1. AlB2-type CrB2 (P6/mmm): DFT-LDA volume 7.1 Å³/atom; vs measured: volume = 7.82 Å³/atom (diffraction)
2. cubic Cs2RbScF6 (#225): PET-MAD-S 1.6 (machine-learned potential) volume 20.4 Å³/atom
3. trigonal SrMnSO6 (#149): HSE06 hybrid DFT volume 11.6 Å³/atom
4. trigonal ZrSn2S6 (#162), P-31m order with 33% unlike pairs: HSE06+D3 volume 23.5 Å³/atom
5. tetragonal Pb4STe3 (#123), +1% uniaxial strain along [001]: DFT (PBEsol) volume 32.0 Å³/atom
6. C6H4BrNO (P21/c), at 6 GPa: HSE06+D3 volume 9.5 Å³/atom; vs measured: C6H4BrNO (P21/c) at ambient pressure: volume = 12.52 Å³/atom (290 K, diffraction)
7. C8H7PO2 (P21): rVV10 volume 10.6 Å³/atom
8. tetragonal Li3BiS4 (#139): r2SCAN meta-GGA volume 18.6 Å³/atom
9. rutile WO2 (P42/mnm), +1% biaxial strain in the (100) plane: DFT (PBEsol) volume 11.0 Å³/atom; vs measured: unstrained WO2 (P21/c): volume = 11.09 Å³/atom (diffraction)
10. TiPt2S2Se4 (P3m1): r2SCAN+D3(BJ) volume 20.7 Å³/atom
11. rhombohedral lithium thioantimonite (#148), +2% biaxial strain in the (0001) plane: DFT (PBEsol) volume 20.3 Å³/atom
12. tetragonal RuIn3 (#136), +1% uniaxial strain along [100]: PET-MAD-S 1.6 (machine-learned potential) volume 22.3 Å³/atom